First-principles data

compound; symmetry; system; experiment; theory; result
BaCuSeF(1 0 2) surface; P4/nmm, tetragonal; -; BaCuSeF (P4/nmm): ionisation energy = 5.17 eV (film, XPS/UPS); r²SCAN+rVV10; ionization energy 3.21 eV
TiGe(2 1 0) surface; Pnma, orthorhombic; -; -; RPBE; "H adsorption energy (RPBE) 0.10 eV; N adsorption energy (RPBE) -0.39 eV; ΔE_H* − ΔE_N* (RPBE) 0.488 eV"
Ti6BN3(2 0 -1) surface; P21/m, monoclinic; -; -; r2SCAN; vacuum work function 4.30 eV
MgB9N; R-3m; interstitial Mn; -; r²SCAN, against HSE06's band edges; "donor depth below E_c 0.53 eV; distance of the deepest charge transition level from the closer band edge 0.96 eV"
Zr4CuAl; I422; -; -; r2SCAN; formation energy -0.24 eV per atom
ZrTi2Ge; Cmcm, orthorhombic; -; -; r2SCAN; cell volume per atom 18.1 Å^3/atom
Er2MgTe4(1 0 0) surface; Fd-3m, cubic; -; -; r²SCAN+rVV10; surface energy 0.61 J/m^2
Pr4OsAg; F-43m; -; -; r²SCAN+rVV10; incompressibility 59 GPa